crystal & space group & system & functional & remark & result & measured \\
\hline
ordered Sn$_{0.125}$Ge$_{0.125}$Si$_{0.75}$ & P3m1 & (3,3) superlattice & LDA & - & density of states within about 0.4 eV of the Fermi level 0.117 states/eV per atom & - \\
ordered Sn$_{0.5}$Ge$_{0.5}$S$_{0.25}$Se$_{0.25}$Te$_{0.5}$ & Pm & (2,2) superlattice & r2SCAN+rVV10 & - & mean distance from Ge to its 3 nearest neighbours 2.653 Å; mean distance from Sn to its 3 nearest neighbours 2.823 Å & - \\
AlAg intermetallic & P4/mmm & (3,3) superlattice & PET-OMAD-S (machine-learned potential) & - & volume 16.3 Å³/atom & AlAg (R-3m): volume 17.18 Å³/atom (diffraction) \\
ordered Hf$_{0.5}$Ti$_{0.5}$Ge & Pmma & - & PBEsol & - & energy of formation -0.52 eV/atom & - \\
PtNiSe2 & - & sheet & PBE+D3(BJ) & - & lattice constant a 3.635 Å; mean distance to the nearest neighbour 2.371 Å; height between the outermost atoms 3.692 Å & - \\
K$_2$PtS$_2$ (potassium platinum sulfide) & Immm & - & PBEsol & doubtful: it includes the strain energy of another functional's geometry & energy of formation -0.97 eV/atom & - \\
CoCu intermetallic & P4/mmm & (3,3) superlattice & PBE & - & energy of formation 0.07 eV/atom & - \\
BaAs$_2$ (barium arsenide) & P6/mmm & - & LDA & - & calculated band gap 0.00 eV & - \\
ordered CoGe$_{0.5}$Si$_{0.5}$ & P2$_1$/m & - & LDA & - & net moment 0.02 μB/atom & - \\
Al2AsP & R3m & 1 + 1 superlattice & PBEsol & - & transverse speed of sound in a polycrystal 3.724 km/s; elastic Debye temperature 442.8 K & - \\
HfCrN2 & P-3m1 & - & LDA & - & net moment 0.58 μB/atom & - \\
ScLiSeS & P3m1 & (4,4) superlattice & PBE & - & hole mass (harmonic mean over directions) 0.807 m_e & - \\
YLaBr$_3$Cl$_3$ & P$\bar{6}$ & (1,1) superlattice & HSE06 & - & calculated band gap 4.72 eV & - \\
IrPt intermetallic & R$\bar{3}$m & (1,1) superlattice & LDA & - & resistivity times mean free path, ρλ (along c) 3.870 10⁻¹⁶ Ω m² & - \\
In$_2$Ga$_2$P$_2$BiSb & P3m1 & (1,1) superlattice & LDA & - & density of states within about 0.4 eV of the Fermi level 0.231 states/eV per atom & - \\
CaCl2 & Fm-3m & - & r2SCAN & - & volume 25.1 Å³/atom & CaCl2 (Pnnm): volume 28.09 Å³/atom (diffraction) \\